Calculated properties

We ran SevenNet-0 (machine-learned potential) on Zr$_{3}$Ge$_{3}$N$_{8}$ (R$\bar{3}$m, no. 166) and found that its volume is 12 Å^3/atom.
When zirconium tetrachloride (P2/c, no. 13) (biaxially strained by -0.75% in the (010) plane) is calculated with PBE+D3(BJ), the lattice constant a is 6.277 Å, the cell length b is 7.450 Å, the unit-cell parameter c is 6.162 Å, the crystallographic density D$_{x}$ is 2.835 g/cm³, the mean nearest-neighbour (NN) spacing is 2.393 Å and the smallest first-neighbour distance of chlorine is 2.325 Å. In the lab, ZrCl4 (P2/c) shows a = 6.361, b = 7.407, c = 6.256 Å (X-ray diffraction, on the paper's own axes). In the lab, unstrained ZrCl4 (monoclinic, P2/c) shows a density of 2.803 g/cm³ (288 K).
When α-lithium aluminate (+1.6% strain applied along the [1$\bar{1}$00] axis) is calculated with rigid-ion Morse (force field) (remark: without LO-TO splitting), the maximum zone-center phonon frequency (no LO-TO splitting) is 842 cm^-1.
We ran rigid-ion Morse (force field) on MgZnO2 (P3m1) (-1% biaxial strain in the (10-10) plane) and found that its volume is 9 Å^3/atom.
We ran DFT-PBEsol on the Ta-Os-Ag-Zn compound TaOsAgZn (P4mm, no. 99) (under 8 GPa pressure) and found that its lattice constant a is 3.280 Å, its unit-cell parameter c is 5.551 Å, its crystallographic density D$_{x}$ is 15.14 g/cm³ and its mean nearest-neighbour (NN) spacing is 2.536 Å.
We ran PBE+U on the vanadium iron oxide VFeO$_{3}$ (R$\bar{3}$, no. 148) and found that its computed gap between occupied and unoccupied bands at the sampled k-points (may overestimate the band gap, reported as 0 below 0.1 eV) is 1.28 eV.
We ran DFT-PBE on the tantalum iron lead silicide TaFePb$_{2}$Si$_{2}$ (C2/m, no. 12) and found that its electronic DOS in a window of about ±0.2 eV centered on the Fermi energy is 0.580 states/eV per atom, its spin polarisation in the vicinity of the Fermi level is -22.94 % and its maximum site-projected spin moment is 2.378 Bohr magnetons.
We ran rigid-ion Morse (force field) on ilmenite-type MgSnO3 (R-3) (-1% biaxial strain in the (0001) plane) and found that its elastic strain energy is 2.468 meV per atom and its mean in-plane normal stress in the tension-positive convention is -3.526 GPa.
We ran PBE0@PBE on ordered In$_{0.5}$Al$_{0.5}$Sb (R3m, no. 160) and found that its computed energy gap is 1.4 eV.
We ran SevenNet-l3i5 (machine-learned potential) on SnTaS$_{2}$Te$_{2}$ (Imm2, no. 44) (remark: doubtful: it relaxed to a cell whose proportions differ from the given one's by over 8%; without LO-TO splitting) and found that its maximum zone-center phonon frequency (no LO-TO splitting) is 311 cm^-1.
When β-molybdenum ditelluride (+3% equibiaxial strain in (001), other strain components zero) is calculated with DFT (LDA), the electronic DOS in a window of about ±0.4 eV centered on the Fermi energy is 0.398 states/eV per atom, the elastic strain energy is 24.71 meV per atom and the mean in-plane normal stress in the tension-positive convention is 4.918 GPa.
When ordered Hf$_{0.5}$Ti$_{0.5}$O$_{2}$ (R$\bar{3}$m, no. 166) (under 20 GPa pressure) is calculated with rVV10, the conduction-band effective mass is 0.92 m_e.
When ordered Si$_{0.5}$Ge$_{0.5}$ (R3m, no. 160) is calculated with PET-OMat-S (machine-learned potential), the volume is 22 Å^3/atom.
When the vanadium tungsten nitride V$_{2}$W$_{5}$N$_{7}$ (Amm2, no. 38) is calculated with PET-MAD-S 1.6 (machine-learned potential), the isotropic shear modulus μ (Hill approximation) is 147.6 GPa and the polycrystalline Young's modulus (Hill) is 385.5 GPa.
When B2 HfCo (Pm-3m) is calculated with DFT-PBE (remark: not the ground state), the electronic DOS in a window of about ±0.2 eV centered on the Fermi energy is 1.001 states/eV per atom, the mean carrier speed at the Fermi energy is 3.746 10⁵ m/s, the spin polarisation in the vicinity of the Fermi level is -9.81 %, the isotropic shear modulus μ (Hill approximation) is 64.98 GPa, the polycrystalline Young's modulus (Hill) is 172.1 GPa and the stiffness matrix element C11 is 248.3 GPa.
We ran rev-vdW-DF2 on zinc metastannate (R3m, no. 160) (biaxially strained by +1.2% in the (0001) plane) and found that its (0001) out-of-plane strain is -1.573 %.
When Si5GeP8 (Pm) is calculated with DFT-PBE, the mean P-site bond distance (CN = 3) is 2.281 Å.
We ran DFT-PBE on ordered Ni$_{3}$Ga$_{0.5}$Al$_{0.5}$ (P4/mmm, no. 123) (under 3 GPa pressure) and found that its magnetization M is 0.2 Bohr magnetons per atom.
When Ga3P2As (P3m1) (+1.6% biaxial strain in the (0001) plane) is calculated with PBE+D3, the computed E$_{g}$ (direct) is 1.132 eV.
We ran AM05 on Ga2Al2N2AsP (P2) (+1.5% biaxial strain in the (001) plane) (remark: doubtful) and found that its electronic DOS in a window of about ±0.2 eV centered on the Fermi energy is 0.104 states/eV per atom.
When the hafnium tungsten oxide HfWO$_{5}$ (Pmn2$_{1}$, no. 31) (biaxially strained by +2% in the (010) plane) is calculated with RPBE, the computed energy gap is 0.7 eV.
We ran MACE-MPA-0+D3(BJ) (machine-learned potential) on ordered AlSb$_{0.25}$As$_{0.75}$ (P$\bar{4}$3m, no. 215) (biaxially strained by -0.75% in the (001) plane) and found that its lowest optical phonon frequency at Γ (imaginary shown as negative) is 82.93 cm^-1.
We ran DFT-PBEsol on AlInPSb (Pmm2, no. 25) (-2% strain applied along the [001] axis) and found that its lattice constant a is 4.233 Å, its cell length b is 4.303 Å, its unit-cell parameter c is 5.888 Å, its crystallographic density D$_{x}$ is 4.561 g/cm³, its mean nearest-neighbour (NN) spacing is 2.518 Å and its smallest first-neighbour distance of phosphorus is 2.433 Å.
We ran DFT-r2SCAN on the Nb-Ta-Ru-Co compound NbTaRuCo$_{5}$ (Pmm2, no. 25) and found that its computed energy gap is 0.0 eV.
We ran LAK on PbTi2SiO6 (P4mm) and found that its volume is 14 Å^3/atom.
When the tungsten molybdenum rhenium sulfide W$_{2}$MoReS$_{8}$ (P3m1, no. 156) (-1.2% strain applied along the [11$\bar{2}$0] axis) is calculated with PBE+D3(BJ), the electronic DOS in a window of about ±0.4 eV centered on the Fermi energy is 0.245 states/eV per atom, the elastic strain energy is 1.529 meV per atom and the σ (uniaxial, tension positive) is -2.374 GPa.
We ran DFT-PBEsol on bismuth tantalate (I4$_{1}$/a, no. 88) and found that its crystallographic density D$_{x}$ is 9.539 g/cm³, its mean nearest-neighbour (NN) spacing is 1.973 Å, its lattice constant a is 5.311 Å, its unit-cell parameter c is 11.20 Å and its shortest interatomic distance involving Bi is 2.423 Å. Experiment gives BiTaO4 (phase not stated) a density of 9.149 g/cm³ (from XRD lattice parameters).
We ran DFT-PBEsol on zinc-blende ZnSe (F-43m) and found that its lattice constant a is 5.638 Å, its crystallographic density D$_{x}$ is 5.350 g/cm³ and its mean nearest-neighbour (NN) spacing is 2.441 Å. In experiments on ZnSe (F-43m), a = 5.669 Å (cubic) and the density is 5.27 g/cm³ (300 K).
When Pb2ZrHfO6 (P4mm) is calculated with DFT (LDA) (remark: doubtful: it includes the strain energy of another functional's geometry), the energy difference ΔE with respect to the Pmm2 phase is 0.11 meV per atom.
When yttrium hexaboride (Pm$\bar{3}$m, no. 221) is calculated with CHGNet 0.3.0 (machine-learned potential), the volume is 10 Å^3/atom.
We ran PET-OMat-S (machine-learned potential) on ZrNbF6 (Fm-3m) and found that its volume is 19 Å^3/atom.
When tungsten phosphide (P$\bar{6}$m2, no. 187) is calculated with optB88-vdW, the heat of formation is -0.3 eV atom⁻¹.